Q: What does r²SCAN give for post-aragonite CaCO<sub>3</sub> (Pmmn) (remark: doubtful)?
A: The conduction-band effective mass is 1.84 mₑ.

Task: estimate the GGA-PBEsol result for PtPd<sub>3</sub>Nb<sub>4</sub>Si<sub>8</sub> (I-42m).
Answer: density of states N(E) averaged over approximately E<sub>F</sub> ± 0.4 eV 0.507 states/eV per atom

Q: What does HSE06+D3 give for C<sub>4</sub>H<sub>10</sub>Cl<sub>2</sub>N<sub>10</sub>Zn (C2/c) ((001) plane strained biaxially by +3.6%)?
A: The a-axis lattice constant is 13.90 Å, the b is 10.08 Å, the c lattice constant is 10.87 Å, the mass density is 1.774 g/cm³, the average nearest-neighbor distance ⟨d<sub>NN</sub>⟩ is 1.248 Å and the minimum first-shell coordination distance d<sub>min</sub> of Cl is 2.276 Å.
Experimentally, C4H10Cl2N10Zn (C2/c) has a = 13.358, b = 9.694, c = 10.999 Å (single crystal, 120 K, single-crystal X-ray diffraction, on the paper's own axes).

Task: estimate the HSEsol result for CoPtMo (P2<sub>1</sub>/m).
Answer: magnetization M 0.52 μB per atom

Task: estimate the r²SCAN result for ordered Sr<sub>2</sub>Au<sub>2</sub>As<sub>0.5</sub>P<sub>0.5</sub>Bi (P3m1).
Answer: formation enthalpy -0.89 eV per atom

Q: What does r²SCAN give for LiAs<sub>3</sub>O<sub>8</sub> (C2/m) ((001) plane strained biaxially by -1.5%)?
A: The V/N is 11.3 Å3/atom.

Task: estimate the HSE result for TlSe-type In<sub>0.5</sub>Ga<sub>0.5</sub>Te (I4/mcm).
Answer: calculated VBM–CBM gap 0.22 eV

Q: What does r²SCAN give for PtAgRbF<sub>6</sub> (P312)?
A: The stiffness matrix element C33 is 19.52 GPa, the stiffness matrix element C44 is 12.18 GPa, the VRH Poisson's ratio is 0.378, the polycrystalline longitudinal sound velocity is 2.609 km/s, the transverse elastic wave velocity in the polycrystal is 1.157 km/s and the Debye temperature from elastic constants is 145.4 K.

Q: What does rev-vdW-DF2 give for SbS2 (C2/m) (started as C2)?
A: The calculated VBM–CBM gap is 0.92 eV.

Task: estimate the r²SCAN result for PdO2F (C2221) (+1.5% biaxial strain in the (010) plane).
Answer: density of states N(E) averaged over approximately E<sub>F</sub> ± 0.2 eV 0.473 states/eV per atom, E<sub>strain</sub> 2.554 meV/atom and mean in-plane stress σ<sub>∥</sub> (positive = tensile) 2.174 GPa

Task: estimate the GGA-PBEsol result for Zn<sub>3</sub>CoEu (Pm-3m) (external pressure of 15 GPa).
Answer: a-axis lattice constant 4.334 Å, mass density 8.304 g/cm³, average nearest-neighbor distance ⟨d<sub>NN</sub>⟩ 2.346 Å and mean distance between the europium site and the 12 closest atoms 3.064 Å

Q: What does DFT-LDA give for V<sub>4</sub>Si<sub>2</sub>CN (P-3m1)?
A: The density of states N(E) averaged over approximately E<sub>F</sub> ± 0.2 eV is 0.723 states/eV per atom.

Q: What does r²SCAN give for In3AlP2Sb2 (Pm)?
A: The relative energy E<sub>rel</sub> (reference: Fmm2 ordering) is 13.02 meV/atom.

Task: estimate the PET-MAD-S 1.6 (machine-learned potential) result for Ba2GaSb2 (Cmc21).
Answer: incompressibility 31 GPa

Q: What does GGA-PBEsol give for Hf4CrC2Te (P-6m2)?
A: The mass density is 11.70 g/cm³, the average nearest-neighbor distance ⟨d<sub>NN</sub>⟩ is 2.431 Å, the a-axis lattice constant is 3.318 Å, the c lattice constant is 13.66 Å and the mean distance between the chromium site and the 12 closest atoms is 3.098 Å.

Task: estimate the r2SCAN+SOC result for AuSrSi<sub>2</sub> (Cmcm).
Answer: density of states N(E) averaged over approximately E<sub>F</sub> ± 0.2 eV 0.335 states/eV per atom